First-principles data

Formula	Symmetry	measured	Method	Result
Ba₂ZrPbO₆	P4/mmm	-	PBEsol	volumetric mass density 7.372 g/cm3; mean NN distance 2.264 Å; lattice constant a 5.963 Å; cell length c 4.238 Å; average nearest-neighbor distance at the 5-coordinate Pb site 2.138 Å
Sn3GeS4	Cm	-	rev-vdW-DF2	volumetric mass density 4.723 g/cm3; mean NN distance 2.606 Å; lattice constant a 6.883 Å; unit-cell edge length b 6.859 Å; cell length c 8.302 Å; conventional-cell β 92.06 deg
IrNiGe	P63/mmc	-	PBEsol	volumetric mass density 14.05 g/cm3; mean NN distance 2.449 Å; lattice constant a 4.029 Å; cell length c 5.441 Å; average nearest-neighbor distance at the 14-coordinate Ir site 2.698 Å
K₂SiO₃	Cmc2₁	K2SiO3 (phase not stated): density = 2.27 g/cm³	PBEsol	volumetric mass density 2.564 g/cm3; mean NN distance 1.972 Å; lattice constant a 11.55 Å; unit-cell edge length b 6.536 Å; cell length c 5.293 Å; average nearest-neighbor distance at the 5-coordinate K site 2.699 Å
RuSi₂	Fm3̄m	-	PBEsol	volumetric mass density 5.849 g/cm3; mean NN distance 2.438 Å; lattice constant a 5.631 Å; average nearest-neighbor distance at the 8-coordinate Ru site 2.438 Å
AgCu₅Al₂	Amm2	-	PBE	volumetric mass density 7.456 g/cm3; mean NN distance 2.610 Å; lattice constant a 4.315 Å; unit-cell edge length b 5.401 Å; cell length c 9.165 Å; average nearest-neighbor distance at the 12-coordinate Al site 2.663 Å
TaMoS₂Te₂	P3m1	-	rev-vdW-DF2	volumetric mass density 7.394 g/cm3; mean NN distance 2.558 Å; lattice constant a 3.424 Å; cell length c 13.19 Å; average nearest-neighbor distance at the 6-coordinate Ta site 2.627 Å
LiGa	Fd3̄m	-	PBEsol	volumetric mass density 4.258 g/cm3
Au	Fm-3m	density = 19.3 g/cm³ (native gold), a = 4.08 Å (fcc)	PBE	volumetric mass density 17.97 g/cm3; mean NN distance 2.952 Å; lattice constant a 4.175 Å; average nearest-neighbor distance at the 12-coordinate Au site 2.952 Å
Th₅Sn₃	P6₃/mcm	a = 9.332, c = 6.477 Å (diffraction)	r2SCAN	volumetric mass density 10.04 g/cm3; mean NN distance 3.220 Å; lattice constant a 9.452 Å; cell length c 6.482 Å; average nearest-neighbor distance at the 11-coordinate Sn site 3.450 Å
GeHf₂N₄	Pm	-	PBE	volumetric mass density 7.467 g/cm3; mean NN distance 1.954 Å; lattice constant a 8.351 Å; unit-cell edge length b 3.392 Å; cell length c 8.468 Å; conventional-cell β 115.8 deg
Al₂NAs	Pmn2₁	-	LDA	volumetric mass density 3.962 g/cm3; mean NN distance 2.022 Å; lattice constant a 3.435 Å; unit-cell edge length b 7.379 Å; cell length c 4.725 Å; average nearest-neighbor distance at the 4-coordinate N site 1.935 Å